DFT results

Compound	Symmetry	System	Method	Remark	Calculated smallest valence-to-conduction band gap at the same k-point [eV]	measured
Al3Ga2InP6	Pm, No. 6	+0.5% biaxial strain parallel to (010)	PBEsol+D3	-	1.371	-
Cd2Se3Zn	I-4m2, No. 119	-	HSE06	-	1.774	Cd2Se3Zn (alloy, P63mc): band gap 1.99 eV (295 K, photoluminescence)
ordered Mo0.75W0.25S2	-	sheet	HSE06@PBE	-	2.187	-
Na2S	P63/mmc, No. 194	P = 4 GPa	PBE	-	2.016	-
GeO8Sn2Zn2	C2/m, No. 12	-	BLYP	-	1.417	-
Br6GeZn	-	sheet	PBE	-	1.497	-
hexagonal diamond (C)	-	-	PBE0@PBE	-	6.964	C (Fd-3m): smallest direct gap 7.3 eV (ultraviolet reflectance with Kramers-Kronig analysis)
ordered CdSe0.5Te0.5	P3m1, No. 156	-	MS2	-	0.564	-
double perovskite Ba2MgWO6	Fm-3m	+1.6% biaxial strain in the (001) plane	HSE06@PBE	-	4.723	-
MoSe3TeW	P1, No. 1	under uniaxial strain of +2% in the [001] direction	r2SCAN+rVV10	-	1.162	-
SrAl2HfO6	P4/mmm	-	HSE06	-	4.329	-
AlGaInP3	Imm2, No. 44	+1% biaxial strain parallel to (001)	HSE06@PBE	-	2.214	-
ordered Sc0.5Al0.5N	P-6m2, No. 187	-	PBEsol	-	1.749	-
O3SiZn	Ibam, No. 72	under uniaxial strain of -0.75% in the [100] direction	HSE06@PBE	-	5.599	-
O4TaY	P-4m2, No. 115	-	mBJ	-	4.271	O4TaY (C2/c): optical gap 5.0 eV (single crystal, absorption edge from Tauc plots of polarized transmittance)
Cd2Zn3S4Se	R3m	-3.6% biaxial strain in the (0001) plane, other dimensions held	SCAN	-	1.225	-
MgO4Sn3	Pm, No. 6	-	HSE06@PBE	-	1.667	-
HfO6Pb2Zr	P4/mmm, No. 123	P = 9 GPa	HSE06@PBE	-	3.500	-
HfS8Sn3	R-3m, No. 166	under uniaxial strain of -0.5% in the [1-100] direction	PBEsol	-	0.682	-
BaS2Sn	P21/c, No. 14	-	HSE06@PBE	-	2.471	band gap 2.4 eV (monoclinic)
HfO6Sr2Zr	P21/c, No. 14	+0.8% biaxial strain parallel to (001)	HSE06@PBE	-	5.735	-
O8SiTiZr2	I-4m2, No. 119	+1% biaxial strain parallel to (001)	B3LYP	-	5.455	-
SnGeSi2O8	Pmmm	+1.6% uniaxial strain along [010]	PBEsol	-	2.200	-
ZnTe	F-43m	-	revPBE+D3(BJ)	-	1.482	band gap 2.39 eV (2 K)
GeBi2Sb2Te7	P3m1	+2% biaxial strain in the (0001) plane	HSE06@PBE	doubtful: the step to a band edge, which was taken from another method's bands, may not hold here	0.342	-
Al3GaO8Zn2	Cm, No. 8	-4.5% biaxial strain parallel to (010), zero out-of-plane strain	PBE+D4	-	2.988	-
MoTe6W2	P3m1, No. 156	-	rVV10	-	0.861	-
10H-SZn	P63mc, No. 186	-	PBE0	-	3.923	SZn (cubic, F-43m): band gap 3.68 eV (298 K)
ordered Zr0.5Ti0.5O2	I-4m2, No. 119	+2% biaxial strain parallel to (001), zero out-of-plane strain	GW (G0W0 from PBEsol)	-	4.127	unstrained Zr0.5Ti0.5O2 (alloy, Pbcn): band gap 3.65 eV (diffuse reflectance at room temperature)
AlAsPTl	Pmm2, No. 25	-	r²SCAN	-	0.471	-
ordered InP0.75As0.25	Amm2, No. 38	-	HSE06	-	0.955	-
Na4SnO3	Cc	-	r²SCAN	-	2.286	-